Simulation summary

Compound & Symmetry & Case & Functional & Remark & Result & lab value \\
\hline
GeSc2Se4 & - & sheet, biaxial in-plane strain ε = -1.5% & HSE06 & - & calculated lowest direct band-gap energy E_dir 1.382 eV & - \\
CaRuO2Se & P4/mmm & at 15 GPa & LDA & doubtful & total magnetic moment per atom 0.00 Bohr magnetons per atom & - \\
ordered Hf0.5Zr0.5O2 & I41/a, no. 88 & - & LAK & - & calculated energy gap 4.98 eV & - \\
nickel disilicide & Fm-3m, no. 225 & at 12 GPa & PBEsol & without LO-TO splitting & highest phonon wavenumber at q = 0 (without LO–TO splitting) 372 cm⁻¹ & - \\
Ti2CoCu & Pm, no. 6 & - & TPSS & doubtful: it includes the strain energy of another functional's geometry & ΔHf -0.20 eV per atom & - \\
AgLaW2Se8 & I-4, no. 82 & - & PBEsol & - & ΔHf -0.37 eV per atom & - \\
ZrTaC & P3m1, no. 156 & - & WC & - & ΔHf -0.61 eV per atom & - \\
Ba2BiSbO6 & Fm-3m & -2% uniaxial strain along [111] & PBE & - & V/N 16.2 Å³ per atom & unstrained Ba2BiSbO6 (Fm-3m): volume = 15.79 Å³/atom (diffraction) \\
Hf4ZrW3C8 & Cm, no. 8 & ε_biax = -1.2% in the (001) plane & PBEsol & - & average DOS within approximately ±0.4 eV of the Fermi level 0.259 states/eV per atom; elastic strain energy 6.536 meV per atom; mean in-plane stress σ∥ (positive = tensile) -7.623 GPa & - \\
CrMoN2 & P4/mmm, no. 123 & - & LDA & - & total magnetic moment per atom 0.50 Bohr magnetons per atom & - \\
CrPC & R-3m & - & r2SCAN+rVV10 & - & average DOS within approximately ±0.2 eV of the Fermi level 0.475 states/eV per atom & - \\
Ni2InSb & Immm, no. 71 & at 6 GPa & PBE & - & calculated energy gap 0.00 eV & - \\
vanadium dioxide & I4/mmm, no. 139 & - & PBEsol & - & density 1.986 g cm⁻³; nearest-neighbor distance averaged over all atoms 1.761 Å; a-axis lattice constant 9.799 Å; length of lattice vector c 5.779 Å; ⟨dNN⟩ (V site, 4-fold coordination) 1.762 Å & VO2 (P21/c): density = 4.65 g/cm³ \\
CsLiH2O2 & Pm & on the lattice of RbLiH2O2 & PBE & - & calculated energy gap 3.36 eV & - \\
ordered Pd2Ge0.5Si0.5 & Pmmn, no. 59 & - & r2SCAN & - & average DOS within approximately ±0.4 eV of the Fermi level 0.433 states/eV per atom & - \\
HgBi2 & P6/mmm, no. 191 & - & PET-OMAD-S (machine-learned potential) & - & V/N 28.8 Å³ per atom & - \\
ScInO3 & R-3, no. 148 & - & PBEsol & - & V/N 12.2 Å³ per atom & - \\
ordered W0.5Mo0.5N & P3m1, no. 156 & - & PBEsol & - & V/N 10.0 Å³ per atom & - \\
Re3N & P-6m2, no. 187 & - & PBEsol & - & a-axis lattice constant 2.807 Å; length of lattice vector c 7.108 Å; density 19.60 g cm⁻³; nearest-neighbor distance averaged over all atoms 2.284 Å; shortest N nearest-neighbour distance 2.150 Å; longest N–X distance (X = first-shell neighbor) 2.150 Å & a = 2.811, c = 7.154 Å \\
MgZn2S3 & Imm2, no. 44 & - & HSE06@PBE & - & calculated lowest direct band-gap energy E_dir 3.842 eV & - \\
Cs2SnBrI5 & I4mm, no. 107 & - & HSE06 & - & calculated energy gap 0.86 eV & Cs2SnBrI5 (alloy, Fm-3m): band gap = 1.38 eV (film, optical absorption edge) \\
Mg3SeTe2 & I-4m2 & - & LDA & - & V/N 30.5 Å³ per atom & - \\
ScCu3In2O6 & C2/m, no. 12 & ε_biax = +2.4% in the (001) plane & PBEsol & - & V/N 13.8 Å³ per atom & - \\
CdAl4O7 & C2/c & +1.2% uniaxial strain along [100] & PBEsol & doubtful & hole effective mass (harmonic mean over directions) 1.470 mₑ & - \\